Computed values

| compound | symmetry | case | experimental value | functional | remark | result |
|---|---|---|---|---|---|---|
| Zr3Cu4Pb2 | P-62m, #189 | - | - | optB88-vdW | - | average DOS within approximately ±0.4 eV of the Fermi level 0.468 states/eV per atom |
| TiFeCo2 | Fm-3m, #225 | - | - | DFT-PBE | - | heat of formation -0.23 eV/atom |
| Sc2GaAlO6 | R3, #146 | - | - | MACE-MPA-0 (machine-learned potential) | - | Debye temperature ΘD from the average sound velocity 670.4 K |
| PdSeS | Pca21 | - | - | PET-MAD-S 1.6 (machine-learned potential) | doubtful: it relaxed to a cell whose proportions differ from the given one's by over 8% | mean atomic volume 21.6 Å³/atom |
| GaAlO3 | R-3, #148 | (0001) face, 17.9 Å thick film | - | HSE06@PBE | - | electron affinity (EA) 2.60 eV |
| Bi3SbS2Te4 | Cm, #8 | (010) face, 4.2 Å thick film | - | PET-OMat-S (machine-learned potential) | - | E_surf 0.17 J/m² |
| ThCo2As2 | P4/nmm, #129 | - | - | MACE-MPA-0 (machine-learned potential) | - | heat of formation -0.79 eV/atom |
| K2ClI | R-3m, #166 | - | - | WC | - | mean atomic volume 36.6 Å³/atom |
| BN | F-43m, #216 | (110) face, 7.7 Å thick film | - | DFT-PBE | - | mean nearest-neighbour distance 1.516 Å; film thickness t from the outermost nuclear positions 6.402 Å; minimum distance between any two atoms 1.459 Å |
| HfTa2NbO8 | Imm2, #44 | (010) face, 10.5 Å thick film | - | DFT-PBE | - | work function φ 3.32 eV |
| Au2In2SnSb | Amm2 | - | - | optB88-vdW | - | average DOS within approximately ±0.4 eV of the Fermi level 0.407 states/eV per atom |
| CdZnTe2 | P3m1, #156 | (11-20) face, 6.8 Å thick film | - | DFT-PBE | - | mean nearest-neighbour distance 2.673 Å; film thickness t from the outermost nuclear positions 5.002 Å; minimum distance between any two atoms 2.601 Å |
| Mn3Sn | P63/mmc, #194 | - | ordered moment = 3 μB (hexagonal, AB-stacked breathing kagome, for Mn, neutron diffraction) | DFT-PBE | - | largest atomic spin magnetic moment 1.690 Bohr magnetons |
| AlTaN2O | Cc, #9 | (010) face, 9.2 Å thick film | - | DFT-PBE | - | theoretical VBM–CBM gap 1.32 eV |
| PtSSe | P21/m | neutral Pt vacancy, 24-atom cell | - | r2SCAN+rVV10 | doubtful: the average over energy may be far from the value at the Fermi level itself, and can even change the other way | average DOS within approximately ±0.4 eV of the Fermi level 0.285 states/eV per atom |
| Pt2GeSi | Pmma, #51 | (100) face, 7.3 Å thick film | - | DFT-PBEsol | - | mean nearest-neighbour distance 2.461 Å; film thickness t from the outermost nuclear positions 5.168 Å; minimum distance between any two atoms 2.450 Å |
| W2MoSi6 | Immm, #71 | (001) face, 9.7 Å thick film | - | DFT (LDA) | doubtful: it includes the strain energy of another functional's geometry | E_surf 3.16 J/m² |
| β-quartz BeF2 | - | (10-11) face, 6.6 Å thick film | - | DFT-PBEsol | - | theoretical VBM–CBM gap 6.74 eV |
| SnSi2 | P3m1, #156 | - | - | DFT-r2SCAN | - | length of lattice vector a 4.097 Å; length of lattice vector c 20.37 Å |
| RuRh | C2/m, #12 | (001) face, 16.5 Å thick film | - | rev-vdW-DF2 | doubtful: it includes the strain energy of another functional's geometry | E_surf 2.95 J/m² |
| SrCuNiAs2 | F222 | - | - | SevenNet-l3i5 (machine-learned potential) | - | enthalpy of mixing ΔH_mix from the I4/mmm end members SrNi2As2 and SrCu2As2 6.263 meV atom⁻¹ |
| zinc-blende GaN | - | (110) face, 9.6 Å thick film | GaN (wurtzite, P63mc): electron affinity = 4.1 eV (298 K) | DFT-PBEsol | - | electron affinity (EA) 4.35 eV |
| HgZnTe2 | R3m | (11-20) surface, 4.4 Å film | - | DFT-PBEsol | - | E_surf 0.19 J/m² |
| AgI | F-43m | Co substituting for Ag, 1 in 16 | - | DFT-PBEsol | doubtful: the moment doesn't fit the electron count, so bands are partly filled on this k-mesh | M_tot per cell 2.25 Bohr magnetons; largest atomic spin magnetic moment 1.860 Bohr magnetons |
| GeC7 | P-43m | Ca substituting for Ge, 1 in 8 | - | DFT (LDA) | - | length of lattice vector a 3.834 Å; mean distance between the dopant and its 4 nearest neighbours 2.017 Å; ΔV/V (per-atom volumes) 1.142 % |
| CaF2-type CoSi2 | - | (110) face, 3.8 Å thick film | - | PET-MAD-S 1.6 (machine-learned potential) | - | E_surf 1.80 J/m² |
| Ga3Al5Sb8 | Cm, #8 | - | - | TPSS | doubtful: it includes the strain energy of another functional's geometry | heat of formation -0.13 eV/atom |
| NbMn | R-3m, #166 | (10-10) face, 6.0 Å thick film | - | DFT-PBE | doubtful | E_surf 2.07 J/m² |
| In3P2As | P3m1, #156 | (11-20) face, 8.3 Å thick film | - | DFT-r2SCAN | - | theoretical VBM–CBM gap 1.46 eV |
| Ga2TeSe | P-3m1 | sheet, 2 layers | - | PBE0@PBE | - | ionisation energy 6.06 eV |
| SnGeSi2O8 | P1 | - | - | RPBE | doubtful: it includes the strain energy of another functional's geometry | heat of formation -1.93 eV/atom |
| Ga2PSb | P3m1, #156 | (11-20) face, 4.1 Å thick film | - | DFT-PBE | doubtful: it includes the strain energy of another functional's geometry | E_surf 0.36 J/m² |